| compound | symmetry | case | theory | remark | result | experiment |
|---|---|---|---|---|---|---|
| Ge2 Si4 Ta3 | C2, monoclinic | -2% uniaxial strain parallel to [100] | PBEsol | - | DOS within ~0.2 eV of E_F 0.388 states/eV per atom | - |
| TiSiGe | F222 | - | r2SCAN | - | atomic volume 14.9 Å³/atom | - |
| Ge1 Si3 Ti3 Zr1 | Pm, monoclinic | +1.2% isotropic strain within the (001) plane | LDA (VWN) | - | DOS within ~0.2 eV of E_F 0.314 states/eV per atom | - |
| sinoite (Si2N2O) | - | - | PBEsol | - | ΔE_f -1.77 eV atom⁻¹ | formation enthalpy = -1.917 eV/atom (sinoite, 298.15 K) |
| C3 Ge1 Si3 Sn1 | Cm, monoclinic | +0.75% isotropic strain within the (001) plane | r2SCAN | - | longest center-to-vertex distance in the Si coordination polyhedron 1.978 Å; strain perpendicular to the (001) plane -0.476 % | - |
| Cr1 O6 W1 | - | two-dimensional structure | PBEsol | doubtful | calculated band-gap energy 0.98 eV | - |
| β-NaBH4 | P4_2/nmc, tetragonal | - | PBEsol | doubtful | lattice parameter along the a axis 4.226 Å; lattice parameter c 5.758 Å | a = 4.354, c = 5.907 Å (tetragonal, 78 K, body-centred cell, X-ray diffraction) |
| L12 Pt3In | Pm-3m | - | r2SCAN | - | lowest optical phonon frequency at Γ (imaginary shown as negative) 98.67 cm^-1 | - |
| As1 Ga1 In1 Sb1 | I2_12_12_1, orthorhombic | - | PBE | - | mass density 5.324 g cm⁻³; average nearest-neighbor distance ⟨d_NN⟩ 2.614 Å; lattice parameter along the a axis 6.204 Å; cell length b 6.205 Å; lattice parameter c 12.35 Å; avg. NN distance at the Sb site (4 neighbors) 2.747 Å | - |
| In4NPAs2 | P1 | P1 order with 50% unlike pairs | r2SCAN | - | atomic volume 24.1 Å³/atom | - |
| CaF2-type CoSi2 | - | - | GFN1-xTB (tight binding) | - | Voigt–Reuss–Hill shear modulus 42.34 GPa; VRH-averaged elastic modulus E 117.5 GPa; elastic tensor component C11 215.4 GPa; elastic tensor component C12 152.9 GPa; elastic tensor component C44 51.90 GPa | Young's modulus = 160 GPa, C11 = 225 GPa (single crystal, 298 K, ultrasonic), C12 = 138 GPa (single crystal, 298 K, ultrasonic), C44 = 84 GPa (single crystal, 298 K, ultrasonic) |
| Li1 O4 Sn3 | Cmmm, orthorhombic | at a pressure of 20 GPa | PBE | - | DOS within ~0.2 eV of E_F 0.257 states/eV per atom | - |
| ZrMoCN | P-3m1 | - | PET-MAD-S 1.6 (machine-learned potential) | - | elastic tensor component C44 171.1 GPa | - |
| S2 W1 | P6_3/mmc, hexagonal | +1.5% isotropic strain within the (0001) plane | PBE+D3(BJ) | - | lattice parameter along the a axis 3.201 Å; lattice parameter c 12.07 Å; mass density 7.687 g cm⁻³; average nearest-neighbor distance ⟨d_NN⟩ 2.417 Å; d_min(W–first shell) 2.417 Å; longest center-to-vertex distance in the W coordination polyhedron 2.417 Å | unstrained S2 W1 (tungstenite, P63/mmc): a = 3.18 Å, density = 7.7325 g/cm³ (X-ray) |
| Au | Fm-3m | at 8 GPa | EAM (force field) | - | atomic volume 16.2 Å³/atom | Au (Fm-3m) at ambient pressure: volume = 16.96 Å³/atom (diffraction) |
| B2 In1 N2 P1 | Cm, monoclinic | - | rVV10 | - | calculated band-gap energy 0.47 eV | - |
| Bi1 Cl6 Li1 Rb2 | P4/mmm, tetragonal | in the Cs2LiBiCl6 lattice | LDA | - | harmonic mean of the directional hole effective masses 0.215 m_e | - |
| O6 Pb1 Sc2 Sr1 | P4/mmm, tetragonal | at a pressure of 3 GPa | BLYP | - | atomic volume 14.4 Å³/atom | - |
| C3 Nb4 V2 | P-3m1, trigonal | - | PBEsol | doubtful | DOS within ~0.2 eV of E_F 0.543 states/eV per atom | - |
| B3 In4 N8 Y1 | P3m1, trigonal | - | PBEsol | - | atomic volume 12.1 Å³/atom | - |
| C5 Ge1 Si4 | Imm2, orthorhombic | in the SnSi4C5 lattice | PBEsol | - | calculated E_g (direct) 1.304 eV | - |
| PtAgRu4 | P4/mmm | - | LDA | - | DOS within ~0.2 eV of E_F 2.078 states/eV per atom; highest spin moment of any atom 0.000 Bohr magnetons | - |
| rhombohedral BiFeO3 | R3c | +1.5% biaxial strain in the (0001) plane | r2SCAN | - | net magnetic moment μ 0.00 μB/atom | BiFeO3 (perovskite): saturation moment per atom = 0.01 μB (in a saturating field, 5 K, weak ferromagnetism of canted antiferromagnet, epitaxial film, SQUID magnetometry) |
| BaSnZr2O6 | Cmcm | - | r2SCAN | - | harmonic mean of the directional hole effective masses 0.694 m_e | - |